DFT results

Task: estimate the r²SCAN+rVV10 result for NbS4 (#2).
Answer: E_form -0.8 eV per atom

Q: What does r²SCAN+rVV10 give for RhGa2CuS5 (#8)?
A: The E_form is -0.7 eV per atom.

Task: estimate the r²SCAN+U result for hulsite (Fe3O5B).
Answer: atomic volume 10 Å3/atom
Measurements on it find a volume of 9.95 Å³/atom (diffraction).

Q: What does r²SCAN+rVV10 give for MoAu2Pd2Te5 (#63)?
A: The E_form is -0.1 eV per atom.